When tetragonal Cu1 Mn1 N1 (#129) (at 12 GPa) is calculated with r2SCAN, the cell volume per atom is 9.5 A^3/atom. When rhombohedral Mg2 S1 Te4 Zn3 (#160) is calculated with PBEsol+D3, the cell volume per atom is 27.8 A^3/atom. When tetragonal Ge2 Ni2 Pd1 Rh1 (#99) is calculated with HSE03, the cell volume per atom is 13.1 A^3/atom. We ran r2SCAN on orthorhombic Ni2 Si1 Ti2 (#71) and found that its cell volume per atom is 13.4 A^3/atom. We ran TM on monoclinic B3 C1 Ti2 Zr4 (#5) and found that its cell volume per atom is 15.2 A^3/atom. When Ti2TaNbCu8 (C2/m) (-2% biaxial strain in the (010) plane) is calculated with r2SCAN, the cell volume per atom is 12.9 A^3/atom. We ran PET-MAD-S 1.6 (machine-learned potential) on rhombohedral Bi1 Cs1 F6 K2 (#146) and found that its cell volume per atom is 21.8 A^3/atom. We ran PBEsol on orthorhombic KNO2 (potassium nitrite) (#44) and found that its cell volume per atom is 18.5 A^3/atom. As measured, KNO2 (Cm) has a volume of 18.41 Å³/atom (diffraction).